Calculated properties

r²SCAN run on FeNiZn2 [P4mm], neutral Fe vacancy, 32-atom cell finished: density of states within about 0.4 eV of the Fermi level = 0.468 states/eV per atom, spin polarisation near the Fermi level = -36.90 %, net spin moment of the cell = 23.67 μB, largest spin moment on one atom = 3.015 μB
LDA run on MgCd4HgS6 [Cm], neutral Hg-on-Cd antisite (site 1 of 4), 36-atom cell, from the pure elements (remark: doubtful: it includes the strain energy of another functional's geometry) finished: formation energy = 0.81 eV
r2SCAN+rVV10+SOC run on Sn2Te3 [R-3m], sheet, 1 layer (remark: doubtful) finished: density of states within about 0.2 eV of the Fermi level = 0.471 states/eV per atom
LDA run on (100)-oriented PdPb2 surface [I4/mcm], 17.2 Å film finished: work function = 4.12 eV
WC run on Sr3CaZn2, (110) film, about 8 Å thick finished: density of states within about 0.2 eV of the Fermi level = 0.738 states/eV per atom
HSE06 run on BeZn3S4 [I-42m], (100) surface, 7.8 Å film finished: ionization potential = 6.96 eV
HSE06 run on (11-20)-oriented RbLi2InCl6 surface [R-3], 6.4 Å film finished: electron affinity = 3.32 eV
PET-OMat-S (machine-learned potential) run on In3Ga3Al4P6Sb4 [Cm] finished: shear modulus (Hill average) = 30.13 GPa, Young's modulus (Hill average) = 76.70 GPa, highest zone-centre vibration of the computed cell = 418.7 cm⁻¹, energy of mixing from In3Al2P3Sb2 and Ga3Al2P3Sb2 in the R3m structure = 2.662 meV/atom, Poisson's ratio (Hill average) = 0.273, Vickers hardness (empirical estimate) = 4.550 GPa
r²SCAN run on (101)-oriented NbW4Mo5 surface [P4/mmm], 9.3 Å film finished: surface energy = 3.72 J/m²
vdW-DF2 run on Y4OsBr4 [C2/c], substitutional Co impurity at the Os site (CoOs), 1 in 4 finished: calculated gap between filled and empty levels = 0.133 eV
PBEsol run on ScZrIn, (100) film, about 8 Å thick finished: density of states within about 0.2 eV of the Fermi level = 1.162 states/eV per atom
PBEsol run on Zn2OSe [I-42d] finished: elastic constant C33 = 124.3 GPa, elastic constant C44 = 52.87 GPa, Poisson's ratio (Hill average) = 0.348, longitudinal speed of sound in a polycrystal = 4.939 km/s, transverse speed of sound in a polycrystal = 2.387 km/s, elastic Debye temperature = 314.9 K
PBEsol run on SrCaMgP2, (110) film, about 8 Å thick (on the ordered crystal's own axes) finished: electron affinity = 2.16 eV
r²SCAN run on LaHfGe3 [P63/mmc] finished: density of states within about 0.2 eV of the Fermi level = 0.218 states/eV per atom
OFR2 run on PdCuSn [I4/mmm] finished: density of states within about 0.2 eV of the Fermi level = 0.367 states/eV per atom
HSEsol run on HfZr3NbN5 [R3m] finished: density of states within about 0.4 eV of the Fermi level = 0.280 states/eV per atom
r²SCAN run on Pd13Tl9 [P-3m1] finished: lattice constant a = 9.057 Å, lattice constant c = 5.713 Å [measured: a = 8.958, c = 5.623 Å (diffraction)]
HSE06 run on In3Ga2N5 [Cm], neutral native N interstitial (N_i), 30-atom cell (remark: doubtful: the moment doesn't fit the electron count, so bands are partly filled on this k-mesh) finished: calculated widest gap near the Fermi level = 0.552 eV, calculated gap between filled and empty levels = 0.000 eV, net spin moment of the cell = 1.5 μB, largest spin moment on one atom = 0.483 μB
PBEsol+DMFT run on WC-type MoP, substitutional F impurity at the P site (FP), 12.5% F finished: largest lasting moment of a d shell in the paramagnet = 0.108 μB, largest instantaneous moment of a d shell = 1.756 μB
r²SCAN run on (001)-oriented MgB2C2 surface [Pnnm], 5.5 Å film finished: surface energy = 2.57 J/m²
revTPSS run on SnGe11 [C222], neutral vacant Ge site (VGe) (site 4 of 5), 24-atom cell finished: density of states within about 0.4 eV of the Fermi level = 0.241 states/eV per atom
PBEsol run on MoPd2 [Cmcm], (001) surface, 11.1 Å film finished: work function = 5.09 eV
r²SCAN run on In2Ag4BiSb [Amm2] finished: density = 9.072 g/cm³, mean distance to the nearest neighbour = 2.893 Å, lattice constant a = 18.07 Å, lattice constant b = 3.751 Å, lattice constant c = 10.72 Å, mean distance from Ag to its 9 nearest neighbours = 2.987 Å
r²SCAN run on CaO2 [C2/c], substitutional Y impurity at the Ca site (YCa), 25% Y finished: lattice constant a = 7.380 Å, lattice constant b = 3.544 Å, lattice constant c = 6.758 Å, mean distance from the doped site to its 8 nearest neighbours = 2.350 Å, change in volume per atom = 2.018 %